formula, symmetry, system, functional, remark, result, observed
cubic boron arsenide, -, "+3% biaxial strain in the (001) plane, other dimensions held", PBE0@PBE, -, calculated direct band gap 4.362 eV, "unstrained BAs (zinc blende, F-43m): smallest direct gap 4.12 eV (300 K, spectroscopic ellipsometry)"
potassium fluoride, "Fm3̄m, No. 225", -, GGA-PBEsol, -, G_VRH 18.41 GPa; aggregate Young's modulus Y (VRH) 46.84 GPa; stiffness matrix element C11 72.69 GPa; stiffness matrix element C12 15.09 GPa; stiffness matrix element C44 13.53 GPa; maximum phonon frequency at Γ (simulation cell) 203.9 cm^-1, "shear modulus 16 GPa, Young's modulus 41 GPa, C11 68.63 GPa (single crystal, 200 K), C12 15.2 GPa (single crystal, 300 K), C44 12.5 GPa (rocksalt)"
B2 CoGa, Pm-3m, -, GGA-PBEsol, -, volume per atom 11.4 A^3/atom, volume 11.98 Å³/atom (diffraction)
ordered GaP₀.₇₅As₀.₂₅, "P4̄m2, No. 115", -, PET-OMAD-S (machine-learned potential), -, G_VRH 43.30 GPa; aggregate Young's modulus Y (VRH) 108.8 GPa; stiffness matrix element C11 140.4 GPa; stiffness matrix element C12 27.82 GPa; stiffness matrix element C13 54.79 GPa; stiffness matrix element C33 113.5 GPa, -
sodium zinc antimonide, "P4/nmm, No. 129", -, GGA-PBEsol, -, volume per atom 23.8 A^3/atom, volume 24.61 Å³/atom (diffraction)
Ga₂Au, "Fm3̄m, No. 225", -1.2% uniaxial strain along [001], GGA-PBEsol, -, lowest optical phonon frequency at Γ (imaginary shown as negative) 140.8 cm^-1; phonon-induced electrical resistivity parallel to the basal plane at 300 K 9.395 uOhm cm; phonon-limited resistivity along the c axis at 300 K 9.845 uOhm cm; electron-phonon coupling strength λ 0.515; mean free path of electrons at 300 K 11.50 nm, "unstrained Ga2Au (Fm-3m): resistivity 13 μΩ cm (295 K, quoted from Jan et al.), resistivity 12.9 μΩ cm (293 K, quoted from Jan and Pearson); unstrained Ga2Au (fluorite, Fm-3m): electron–phonon coupling constant 0.442 (single crystal, by McMillan's formula, from measured Tc, assuming mu* = 0.1)"
zinc telluride, -, -3.6% biaxial strain in the (001) plane, LAK, -, "mh* (harmonic average over directions) 0.237 mₑ; strain energy 19.69 meV per atom; average in-plane normal stress (+ tensile, − compressive) -2.612 GPa", "unstrained ZnTe (zincblende, F-43m): hole mass 0.65 m_e (300 K)"
ordered HgTe₀.₅Se₀.₅, "P4̄m2, No. 115", -, GGA-PBEsol, -, volume per atom 31.8 A^3/atom, -
NaCl-type rubidium bromide, -, at 3 GPa, GGA-PBEsol, without LO-TO splitting, ω_max(Γ) 119 cm^-1, "RbBr (Fm-3m): highest zone-centre phonon 88 cm⁻¹ (film, far-infrared transmission)"
ilmenite-type magnesium titanate, -, at 5 GPa, rigid-ion Morse (force field), -, volume per atom 10.3 A^3/atom, MgTiO3 (R-3) at ambient pressure: volume 10.26 Å³/atom (diffraction)
rock-salt calcium sulfide, "Fm3̄m, No. 225", at 2 GPa, HSE, -, calculated band gap 3.46 eV, CaS (Fm-3m) at ambient pressure: band gap 4.4 eV
rock-salt barium selenide, "Fm3̄m, No. 225", at 4 GPa, PW91, -, calculated direct band gap 2.031 eV, "BaSe (NaCl type, Fm-3m) at ambient pressure: smallest direct gap 3.66 eV (single crystal, 2 K, direct gap at X point)"
LiBGeO₄, "I4̄, No. 82", at 6 GPa, GGA-PBEsol, -, volumetric strain -5.545 %, -
marcasite ruthenium diphosphide, -, -, DFT-LDA, -, Debye temperature (elastic) 665.0 K, -
Zr₂HfC₃, "I4/mmm, No. 139", on the lattice of HfTa2C3, GGA-PBEsol, -, ⟨dNN⟩ 2.235 angstrom; ⟨d⟩ from the Zr site to its 6 NNs 2.247 angstrom, -
Sc4SN3, Pm-3m, -, rSCAN, doubtful: it includes the strain energy of another functional's geometry, formation energy -1.94 eV atom⁻¹, -
vanadium monoxide, "Pm3̄m, No. 221", on the lattice of NbO, GGA-PBEsol, without LO-TO splitting, ω_max(Γ) 379 cm^-1, -
Mo₂CSi, "P6̄m2, No. 187", -, GGA-PBEsol, -, Debye temperature (elastic) 644.6 K, -
wurtzite mercury sulfide, -, -, HSEsol, -, calculated band gap 0.40 eV, "HgS (cinnabar (alpha), P3121): band gap 2.1 eV (direct)"
InCuAu₂, "P6̄m2, No. 187", -, PET-OMAD-S (machine-learned potential), -, G_VRH 21.44 GPa; aggregate Young's modulus Y (VRH) 60.66 GPa; stiffness matrix element C11 132.3 GPa; stiffness matrix element C12 110.2 GPa; stiffness matrix element C13 107.0 GPa; stiffness matrix element C33 158.5 GPa, -
tetragonal platinum(II) sulfide, -, at 8 GPa, GW (G₀W₀@PBE), -, calculated direct band gap 0.921 eV, "PtS (P42/mmc) at ambient pressure: optical gap 0.8 eV (300 K, direct)"
ordered Ga₀.₅Al₀.₅P, "P4̄m2, No. 115", -, GGA-PBEsol, -, total (electronic + ionic) dielectric constant 11.6, -
zinc-blende beryllium sulfide, -, -, GGA-PBE, without LO-TO splitting, ω_max(Γ) 559 cm^-1, -
antifluorite magnesium germanide, "Fm3̄m, No. 225", -, LDA (VWN), doubtful: the gap is so narrow that the bands may be crossed or inverted, calculated band gap 0.13 eV, "band gap 0.53 eV (300 K, indirect)"
wurtzite zinc sulfide, "P6₃mc, No. 186", -, GGA-PBEsol, -, Debye temperature (elastic) 352.6 K, "ZnS (sphalerite, F-43m): Debye temperature 310 K"
InAl3P4, P-4m2, on the lattice of InGa3P4, GGA-PBEsol, -, ⟨dNN⟩ 2.384 angstrom; ⟨d⟩ from the Al site to its 4 NNs 2.369 angstrom, -
TiPdGe, F-43m, -, PET-OMat-S (machine-learned potential), without LO-TO splitting, ω_max(Γ) 243 cm^-1, -
lead metaantimonate, "P3̄1m, No. 162", +2% biaxial strain in the (0001) plane, GGA-PBEsol, -, calculated direct band gap 2.044 eV, -
LuAu2, I4/mmm, on the lattice of ScAu2, GGA-PBEsol, -, ⟨ρλ⟩ (orientational average) 14.58 10⁻¹⁶ Ω m²; ρλ figure of merit for basal-plane transport 14.79 10⁻¹⁶ Ω m²; out-of-plane (c-axis) ρλ product 14.18 10⁻¹⁶ Ω m²; Poisson's ratio (Voigt–Reuss–Hill average) 0.348, -
α-tin, "Fd3̄m, No. 227", +1.6% biaxial strain in the (110) plane, GFN1-xTB (tight binding), -, volume per atom 35.0 A^3/atom, unstrained Sn (Fd-3m): volume 34.19 Å³/atom (diffraction)
InAlN2, R3m, -0.8% biaxial strain in the (0001) plane, r²SCAN, -, "mh* (harmonic average over directions) 0.425 mₑ; strain energy 1.976 meV per atom; average in-plane normal stress (+ tensile, − compressive) -2.887 GPa", -
ScAuC, P63mc, -, r²SCAN, -, calculated direct band gap 0.497 eV, -